DFT results

[PBEsol] LiAlNb2O6 (space group Pmm2), at 8 GPa: average volume per atom = 10.7 Å^3/atom
[PBEsol] ordered Cd0.875Zn0.125Se (space group P3m1): average volume per atom = 27.5 Å^3/atom
[PBE] SnSi5C3Ge3 (space group P3m1), +0.5% uniaxial strain along [0001]: average volume per atom = 16.8 Å^3/atom
[PBEsol] TiC (space group P63mc): average volume per atom = 11.0 Å^3/atom [experimental value: TiC (Fm-3m): volume 10.13 Å³/atom (diffraction)]
[CHGNet 0.3.0 (machine-learned potential)] RhCo (space group R-3m): average volume per atom = 12.7 Å^3/atom
[LDA] Li2ZnSnS4 (space group I-42m), -0.75% uniaxial strain along [100]: average volume per atom = 20.1 Å^3/atom
[PET-OMat-S (machine-learned potential)] Pd2PSb2I (space group P2_1): average volume per atom = 22.8 Å^3/atom
[r2SCAN] ZrNb2N3 (space group P4/mmm): average volume per atom = 11.2 Å^3/atom
[PET-MAD-S 1.6+D3(BJ) (machine-learned potential)] silver iodide-IV: average volume per atom = 31.4 Å^3/atom [experimental value: AgI (P6mm): volume 34.45 Å³/atom (diffraction)]
[PBE] AuAg (space group P63/mmc): average volume per atom = 21.3 Å^3/atom
[MACE-MPA-0 (machine-learned potential)] beta-iron monoboride, -1% biaxial strain in the (001) plane: average volume per atom = 7.7 Å^3/atom [experimental value: unstrained FeB (Pnma): volume 8.23 Å³/atom (300 K, diffraction)]
[rigid-ion Morse (force field)] Mg3Zn5O8 (space group Amm2): average volume per atom = 12.3 Å^3/atom